{"formula": "Ir-Rh-In compound Ir3RhIn4", "sg": "No. 139", "xc": "r2SCAN meta-GGA", "volume per atom [Å³/atom]": 16.7}
{"formula": "Sr-Li-Pd compound Sr3LiPd3", "sg": "No. 63", "xc": "PET-MAD-S 1.6 (machine-learned potential)", "volume per atom [Å³/atom]": 25.2}
{"formula": "Hg3SeTe2", "sg": "No. 44", "xc": "PET-OMAD-S (machine-learned potential)", "volume per atom [Å³/atom]": 32.6}
{"formula": "wurtzite HgTe", "sg": "P63mc", "xc": "Stillinger-Weber (force field)", "volume per atom [Å³/atom]": 33.7, "observed": "HgTe (F-43m): volume 33.50 Å³/atom (diffraction)"}